AlAs₆Ga₄In [Cm, #8], +2.4% biaxial strain parallel to (001) by PBEsol -> cell volume per atom 24.4 A^3/atom
CuAsF<sub>4</sub> [R-3m, #166], constrained to the CuSbF<sub>4</sub> lattice by PBE (remark: doubtful) -> m<sub>h</sub>* (harmonic average over directions) 7.287 mₑ
TiSiC<sub>2</sub> [R3m, #160] by GW (G0W0 from PBE) -> calculated minimum direct band gap 2.004 eV
InGa<sub>2</sub>As<sub>3</sub> [Imm2, #44], +1% biaxial strain parallel to (010) by MACE-MPA-0 (machine-learned potential) -> elastic strain energy 1.764 meV atom⁻¹, average in-plane stress (tensile positive) 1.096 GPa
ordered CsAgSi<sub>0.5</sub>Ge<sub>0.5</sub>O<sub>3</sub> [C2, #5] by r2SCAN -> m<sub>h</sub>* (harmonic average over directions) 1.225 mₑ
fcc titanium by LDA -> cell volume per atom 16.1 A^3/atom [measured: Ti (P63/mmc): volume 17.66 Å³/atom (diffraction)]
CsCl-type AuZn by PBEsol -> density of electronic states g(E) within roughly 0.4 eV on either side of the Fermi level 0.242 states/eV per atom
WMo3SeTe7, sheet, +1% biaxial strain in its plane by PBEsol (remark: doubtful) -> work function 4.57 eV